DFT results

1. orthorhombic Ga4 Pd1 [Ccce, orthorhombic]: GGA-PBEsol density 7.405 g/cm³, mean distance to the nearest neighbour 2.574 Å, lattice constant a 5.498 Å, lattice constant b 11.68 Å, lattice constant c 5.384 Å, mean distance from the Ga site to its 2 nearest neighbours 2.575 Å
2. monoclinic Co1 Fe10 Pd1 [C2/m, monoclinic], under uniaxial strain of -1% in the [010] direction: r2SCAN meta-GGA volume 12.0 Å³ per atom
3. PbNS3 [R-3]: r2SCAN+rVV10 formation energy 0.10 eV per atom
4. rhombohedral C1 Hf1 N1 V1 [R3m, rhombohedral], under uniaxial strain of -0.75% in the [1-100] direction: r2SCAN meta-GGA lattice constant a 3.080 Å, lattice constant c 15.06 Å, density 10.23 g/cm³, mean distance to the nearest neighbour 2.142 Å, shortest distance from V to its first shell of neighbours 2.094 Å, longest distance from V to its first shell of neighbours 2.178 Å
5. Ca2Ni3As [R-3m]: r2SCAN meta-GGA volume 15.9 Å³ per atom
6. hexagonal Ni4 Pt1 Sr1 [P-6m2, hexagonal]: SevenNet-l3i5 (machine-learned potential) elastic constant C44 67.03 GPa, Poisson's ratio (Hill average) 0.310, longitudinal speed of sound in a polycrystal 4.677 km/s, transverse speed of sound in a polycrystal 2.456 km/s, elastic Debye temperature 326.2 K
7. trigonal As3 Ga2 In4 N3 [P3m1, trigonal]: PET-OMat-S (machine-learned potential) elastic constant C44 27.11 GPa, Poisson's ratio (Hill average) 0.342, Vickers hardness (empirical estimate) 3.764 GPa, longitudinal speed of sound in a polycrystal 4.226 km/s, transverse speed of sound in a polycrystal 2.072 km/s, elastic Debye temperature 252.6 K
8. cubic Se2 Si1 [Pa-3, cubic]: rev-vdW-DF2 density of states within about 0.4 eV of the Fermi level 0.447 states/eV per atom, energy relative to the P21/c structure 384.0 meV/atom
9. monoclinic P1 Sb1 Si1 Zn1 [Cc, monoclinic]: DFT-LDA hole mass (harmonic mean over directions) 0.172 m_e
10. hexagonal ordered W0.25Mo0.75Se2 [P-6m2, hexagonal], (0001) in-plane biaxial strain of -3%: GW (G₀W₀@r2SCAN) calculated smallest direct gap 2.141 eV
11. tetragonal Pb2 Sn1 Te4 Zn1 [P4/mmm, tetragonal], at a pressure of 8 GPa: vdW-DF-C09 density of states within about 0.2 eV of the Fermi level 0.194 states/eV per atom
12. orthorhombic Ge2 Pd1 Pt1 [Pmn21, orthorhombic], (001) in-plane biaxial strain of +1.5%: HSE06 hybrid DFT density of states within about 0.2 eV of the Fermi level 0.230 states/eV per atom, energy relative to the unstrained cell 4.919 meV/atom, mean in-plane stress, positive in tension 3.089 GPa
13. rhombohedral La3 Se4 [R-3m, rhombohedral]: rVV10 volume 32.1 Å³ per atom [observed: La3 Se4 (I-43d): volume 26.56 Å³/atom (diffraction)]
14. cubic Mg2 O1 Sc6 [Fm-3m, cubic], at a pressure of 3 GPa: WC density of states within about 0.2 eV of the Fermi level 1.065 states/eV per atom
15. rhombohedral Cr1 Mn3 V2 [R-3m, rhombohedral]: PET-OMat-S (machine-learned potential) shear modulus (Hill average) 61.23 GPa, Young's modulus (Hill average) 167.6 GPa, elastic constant C11 298.4 GPa, elastic constant C12 173.1 GPa, elastic constant C13 163.5 GPa, elastic constant C33 316.2 GPa
16. trigonal Ag2 In2 Mg1 Sr1 [P-3m1, trigonal]: WC density of states within about 0.2 eV of the Fermi level 0.425 states/eV per atom
17. hexagonal Ir6 Mo1 Nb1 [P-6m2, hexagonal]: revTPSS calculated band gap 0.00 eV
18. Mg3TeSe2 [Immm], +2% biaxial strain in the (010) plane, other dimensions held: WC mean electron effective mass 0.25 electron masses
19. Fe2Pt7 [P-31m], +1.5% uniaxial strain along [0001], other dimensions held: MEAM (force field) energy relative to the unstrained cell 3.661 meV/atom, uniaxial stress, positive in tension 5.307 GPa
20. orthorhombic Cu3 Ni1 Pt2 [Pmmm, orthorhombic]: GGA-PBEsol longitudinal speed of sound in a polycrystal 4.686 km/s, transverse speed of sound in a polycrystal 2.266 km/s, elastic Debye temperature 326.5 K
21. tetragonal Cu2 Mo1 Se4 [I-42m, tetragonal], +1.2% [100]/[001] shear strain: rev-vdW-DF2 calculated smallest direct gap 1.053 eV
22. rhombohedral Br1 N1 Ti1 [R-3m, rhombohedral]: rev-vdW-DF2 shear modulus (Hill average) 22.98 GPa, Young's modulus (Hill average) 60.33 GPa, elastic constant C11 165.6 GPa, elastic constant C12 69.04 GPa, elastic constant C13 16.59 GPa
23. cubic B1 Hf4 P3 [Pm-3m, cubic]: r2SCAN meta-GGA density of states within about 0.2 eV of the Fermi level 0.321 states/eV per atom
24. NiAs-type MgTe [P63/mmc, hexagonal]: r2SCAN+D3(BJ) calculated band gap 1.36 eV [observed: MgTe (zincblende, F-43m): band gap 3.4 eV (direct, low temperature)]
25. monoclinic Br4 Cl2 Li1 Rb1 Te1 [C2, monoclinic]: HSE06 hybrid DFT mean electron effective mass 1.33 electron masses
26. tetragonal Ni1 Pd1 Sn4 [P4/mmm, tetragonal]: BLYP calculated band gap 0.00 eV
27. monoclinic C4 Ta1 Ti1 V2 [C2/m, monoclinic]: PET-OMat-S (machine-learned potential) bulk modulus 278 GPa
28. monoclinic C6H2F4O2 [P21/c, monoclinic], (010) in-plane biaxial strain of +3%: PBEsol+D3(BJ) (remark: doubtful) hole mass (harmonic mean over directions) 7.805 m_e
29. orthorhombic As3 Cd2 Cs1 Mg2 [Pmmm, orthorhombic]: r2SCAN meta-GGA hole mass (harmonic mean over directions) 0.339 m_e, shear modulus (Hill average) 18.78 GPa, Young's modulus (Hill average) 46.74 GPa, energy relative to the P-4m2 structure -1.01 meV/atom, Poisson's ratio (Hill average) 0.244
30. BaSbAs [P21/m]: AM05 (remark: doubtful: it includes the strain energy of another functional's geometry) formation energy -0.85 eV per atom
31. orthorhombic Ca1 Pb1 Sn2 Te4 [Imma, orthorhombic], ordered, space group Imma, 46% unlike pairs: GGA-PBEsol energy relative to the P2/m order 0.025 meV/atom
32. TiPtCoCu [Pmmm]: GGA-PBEsol volume 12.7 Å³ per atom